Q: What does HISS give for tetragonal AgRhTi4(110) surface (P4/mmm) (6.4 Å slab)?
A: The work function φ is 4.02 eV.

Task: estimate the HSE06 result for Cu at the Sc position (site 2 of 3) in monoclinic Sc2O3 (1 in every 12 substituted).
Answer: a-axis length 13.27 Å, b lattice parameter 3.197 Å, c 7.931 Å and ΔV/V (per-atom volumes) 0.107 %

Task: estimate the vdW-DF result for tetragonal NiYLa2 (P4mm) (remark: doubtful: it includes the strain energy of another functional's geometry).
Answer: heat of formation -0.13 eV/atom

Task: estimate the r²SCAN+SOC result for As at the S position (next to 2 Mo and 1 V) in a sheet of VMoS4 (1 in every 24 substituted).
Answer: work function φ 6.06 eV

Q: What does HSE06 give for monoclinic Na2HOBr (P21/m)?
A: The calculated minimum direct band gap is 4.759 eV.

Q: What does LDA give for Al at the Zn position in orthorhombic ZnMgS2 (Pmn21) (1 in every 16 substituted) (remark: doubtful: it includes the strain energy of another functional's geometry)?
A: The substitution energy E_sub is 1.10 eV.

Task: estimate the PBEsol result for the (100) surface of TaNb2Mo5 (I4/mmm) (6.7 Å film).
Answer: work function φ 4.72 eV

Q: What does PET-OMAD-S (machine-learned potential) give for a neutral Ir-on-Zn antisite (site 2 of 2) in tetragonal Zn2IrTa (I-4m2) (32-site supercell, all Δμ = 0 relative to the elemental phases)?
A: The formation energy is -0.65 eV.

Task: estimate the MACE-MPA-0 (machine-learned potential) result for orthorhombic B4PN3 (Imm2) (remark: doubtful: it includes the strain energy of another functional's geometry).
Answer: heat of formation -0.61 eV/atom

Task: estimate the r2SCAN result for a neutral Se vacancy in Rb5RhSeO2 (P4/mmm) (36-atom cell, from the pure elements).
Answer: formation energy 4.44 eV

Q: What does DD-r²SCANH give for cubic CoBaNaH6 (F-43m)?
A: The calculated max. energy gap near E_F is 5.927 eV and the calculated electronic gap between occupied and empty levels is 5.927 eV.

Task: estimate the r2SCAN result for CdAl4SbAs3Se (Pm) (remark: doubtful).
Answer: electron effective mass 0.19 m0

Q: What does PBEsol give for Lu at the Gd position in cubic Laves phase Ir2Gd (1 in every 8 substituted)?
A: The a-axis length is 7.503 Å, the ⟨d_NN⟩ (dopant site, 16-fold coordination) is 3.131 Å and the ΔV/V (per-atom volumes) is -0.394 %.

Q: What does PBEsol+D3(BJ) give for triclinic Mg2Hg3CdO6 (P1)?
A: The cell volume per atom is 14.9 A^3/atom.

Q: What does DD-r²SCANH give for trigonal Zn6S5Se (P31m)?
A: The calculated max. energy gap near E_F is 3.788 eV and the calculated electronic gap between occupied and empty levels is 3.788 eV.

Q: What does HSE06 give for Ag at the Mn position in Heusler SnCo2Mn (with 25% silver)?
A: The DOS near E_F (about ±0.4 eV) is 0.376 states/eV per atom, the spin polarization ratio near the Fermi energy is -46.48 %, the net μ_spin per cell is 26.87 μ_B and the highest spin magnetic moment among all atomic sites is 4.147 μ_B.

Q: What does r²SCAN-L give for Ga at the Ir position (site 1 of 2) in orthorhombic IrNb (Pmma) (1 in every 12 substituted) (remark: doubtful: it includes the strain energy of another functional's geometry)?
A: The substitution energy E_sub is 0.54 eV.

Task: estimate the mBEEF result for orthorhombic Ga2AuPt(110) surface (Pmc21) (9.3 Å slab).
Answer: DOS near E_F (about ±0.2 eV) 0.290 states/eV per atom

Q: What does r²SCAN+D3(BJ)-ATM give for ilmenite-type SnZnO3(10-11) surface (R-3) (13.1 Å slab)?
A: The calculated E_g is 1.83 eV.
As measured, bulk SnZnO3 (R-3) has an optical gap of 3.7 eV (at an unstated temperature, by optical absorption).

Q: What does PBEsol give for monoclinic Zn2MgP2 (C2/m) (remark: doubtful)?
A: The electron effective mass is 0.20 m0.

Q: What does r2SCAN give for NiAs-type AlAs?
A: The cell volume per atom is 18.1 A^3/atom.
Measurements on AlAs (F-43m) find a volume of 22.67 Å³/atom (diffraction).

Task: estimate the PBEsol result for rhombohedral CoMgO3(0001) surface (R-3) (9.0 Å slab).
Answer: electron affinity (EA) 6.77 eV

Task: estimate the r2SCAN result for InAu2SnBi (C2/m).
Answer: lowest zone-center optical phonon frequency (negative if imaginary) 11.89 cm^-1

Task: estimate the TASK result for P at the S position (next to 1 Hf and 2 Sn) in a sheet of SnHfS4 (with 12.5% phosphorus) (remark: doubtful).
Answer: valence band maximum below the vacuum level 6.70 eV